| Compound | Space group | Case | Method | Remark | Volume [Å³/atom] | measured |
|---|---|---|---|---|---|---|
| Ca1 O8 Pd4 | #166 | biaxially strained by -1.5% in the (0001) plane | MACE-MPA-0 (machine-learned potential) | - | 14 | - |
| Ag2 Co1 Sc3 | #65 | biaxially strained by +1.2% in the (001) plane | PET-OMat-S (machine-learned potential) | - | 19 | - |
| Ni1 Ru3 W2 | #8 | - | GGA-PBEsol | - | 14 | - |
| Al2 B1 Cu4 In1 S8 | #5 | biaxially strained by -0.5% in the (001) plane | PET-OMAD-S (machine-learned potential) | - | 17 | - |
| MgMnCoPt | P-42m | -1% biaxial strain in the (100) plane | GGA-PBEsol | - | 13 | - |
| Pt3 Ti5 | #123 | - | r²SCAN | - | 16 | - |
| Bi2 Ga1 In2 P1 | #119 | - | revTPSS | - | 32 | - |
| Ba1 Pt1 Sr1 | #129 | - | SOGGA | - | 32 | - |
| N1 Pb1 Sc1 Ti1 | #186 | - | MACE-MPA-0 (machine-learned potential) | - | 17 | - |
| C22H15I2O6P | P1 | - | rVV10 | - | 12 | - |
| Au5 W1 | #189 | - | DFT-LDA | - | 16 | - |
| Al2 Cu1 Ga1 Ru2 | #139 | - | PET-OMat-S (machine-learned potential) | - | 14 | - |
| orthorhombic palladium monosilicide | - | [010] axis strained uniaxially by +2.25% | GGA-PBEsol | - | 15 | unstrained PdSi (Pnma): volume 14.51 Å³/atom (diffraction) |
| Sb3Ga3N5As | P3m1 | +0.5% biaxial strain in the (0001) plane | rev-vdW-DF2 | - | 18 | - |
| Li3 Nb1 S2 Se2 | #9 | Cc-type order, 67% pairs of dissimilar atoms | r²SCAN | - | 29 | - |
| Co1 Ga1 In1 O6 Sc1 | #146 | - | GGA-PBEsol | - | 10 | - |
| ordered Fe$_{3}$Ge$_{0.5}$Sn$_{0.5}$ | #123 | - | GGA-PBEsol | - | 12 | - |
| Al2 Co3 Fe1 | #123 | - | MACE-MPA-0 (machine-learned potential) | - | 12 | - |
| ZnNbF6 | Fm-3m | - | r²SCAN | - | 16 | - |
| Ni1 P2 W1 | #194 | - | r2SCAN+rVV10 | - | 13 | - |
| SnH3BCl5NSi | P21/m | - | MACE-MPA-0+D3(BJ) (machine-learned potential) | - | 22 | - |
| Fe1 S3 U1 | #63 | [001] axis strained uniaxially by +0.8% | r²SCAN | doubtful: the cell isn't fully relaxed | 19 | - |
| Ta2VO6 | P42/mnm | +1% biaxial strain in the (001) plane | r²SCAN | not the ground state | 12 | unstrained Ta2VO6 (P42/mnm): volume 11.05 Å³/atom (diffraction) |
| C5 Si2 Ti1 V2 | #156 | biaxially strained by -0.5% in the (0001) plane | r²SCAN | - | 11 | - |